Simulation summary

ordered AlP0.25As0.375Sb0.375 (space group P3m1); GGA-PBE (remark: doubtful: the gap is so narrow that the bands may be crossed or inverted); computed bandgap: 0.13 eV
MnBr2 (space group C2/m); HSEsol; computed bandgap: 4.37 eV; vs measured: MnBr2 (P-3m1): band gap = 4.4 eV (film, 1 layer, 1.7 K, scanning tunnelling spectroscopy)
MgSnO2 (space group P21/m), -1% uniaxial strain along [010]; GGA-PBEsol; computed bandgap: 1.68 eV
ordered Sn0.5Ge0.5S0.5Se0.5 (space group Pm); DFT-LDA; computed bandgap: 0.49 eV
In2AlP2As (space group P3m1), (0001) biaxial strain, ε_∥ = +3%, ε_⊥ = 0; GW (G0W0 from PBE); computed bandgap: 0.86 eV
CsO3Cl (space group Pnma); PBE0@PBE; computed bandgap: 8.03 eV
GaAlN2 (space group R3m); HSE06@PBE; computed bandgap: 4.02 eV
LiCl (space group Fm-3m), on the lattice of LiBr; GW (G0W0 from PBE); computed bandgap: 8.05 eV; vs measured: unstrained LiCl (Fm-3m): band gap = 9.4 eV
B3 AlSb, -3% strain along the [111] axis, no transverse cell relaxation; GW (G0W0 from PBE); computed bandgap: 1.44 eV; vs measured: unstrained AlSb (zincblende, F-43m): band gap = 1.62 eV
ordered W0.75Mo0.25O3 (space group P4), -1.2% isotropic strain within the (100) plane; GGA-PBEsol; computed bandgap: 0.68 eV
Ta (space group Im-3m), -2% biaxial strain in the (001) plane; r2SCAN meta-GGA; computed bandgap: 0.00 eV; vs measured: unstrained Ta (Im-3m): band gap = 0 eV (a metal, no gap)
CdSnGe2O4 (space group P4mm); HSE06@PBE (remark: doubtful: the step to a band edge, which was taken from another method's bands, may not hold here); computed bandgap: 0.29 eV
cubic SrHfO3 (space group Pm-3m); LDA+SOC; computed bandgap: 3.48 eV; vs measured: band gap = 6.1 eV (cubic perovskite)
InGa2P2As (space group P3m1), under 2 GPa; GW (G0W0 from PBE); computed bandgap: 0.78 eV
Cu2TiO4 (space group Fd-3m), at 10 GPa; r2SCAN meta-GGA; computed bandgap: 0.00 eV
AuPSSe (space group R3m), at 3 GPa; revPBE (remark: doubtful: the k-points may have missed a band edge, or a crossing of bands); computed bandgap: 0.28 eV
W2MoS3Se3, sheet; HSE06@PBE; computed bandgap: 2.34 eV
SnTiS2Se2 (space group P3m1), +1% isotropic strain within the (0001) plane; rVV10; computed bandgap: 0.18 eV
ordered Mg0.5Cd0.25Zn0.25S (space group Pm), (010) biaxial strain, ε_∥ = +2.25%, ε_⊥ = 0; HSE06@PBE; computed bandgap: 2.93 eV
Tl2CsScF6 (space group I4/m), at 8 GPa; GGA-PBEsol; computed bandgap: 3.62 eV
ordered Hf3Ta0.5Nb0.5C4 (space group C2/m); LAK; computed bandgap: 0.00 eV
ordered W0.125Mo0.875 (space group P2/m), -2.4% isotropic strain within the (100) plane; GGA-PBE; computed bandgap: 0.00 eV
ordered Cd0.5Mg0.5S0.5Se0.5 (space group P3m1), under 4 GPa; GGA-PBEsol; computed bandgap: 1.53 eV
PtO2 (space group P63mc), -3% uniaxial strain along [1-100]; HSE06@PBE; computed bandgap: 2.86 eV; vs measured: PtO2 (P-3m1): band gap = 1.3 eV (film, optical)
CeRhHg2In3 (space group P-4m2); GGA-PBE; computed bandgap: 0.00 eV
Sr5W5Si6 (space group Cm); HSE06 hybrid DFT; computed bandgap: 0.00 eV
hcp Al (space group P63/mmc), -1% biaxial strain in the (0001) plane; GGA-PBEsol; computed bandgap: 0.00 eV; vs measured: unstrained Al (Fm-3m): band gap = 0 eV (a metal, no gap)
PbSi4C3Ge2 (space group P3m1); GGA-PBE; computed bandgap: 0.00 eV
La2LuAlO6 (space group C2/m); optB88-vdW; computed bandgap: 3.75 eV
KLaHf2O6 (space group P4/mmm); HSE06 hybrid DFT; computed bandgap: 5.04 eV
Nb6Zn7 (space group R-3m), -4.5% biaxial strain in the (0001) plane, other dimensions held; GGA-PBEsol; computed bandgap: 0.00 eV
In4P3Sb (space group Amm2); r2SCAN meta-GGA; computed bandgap: 0.00 eV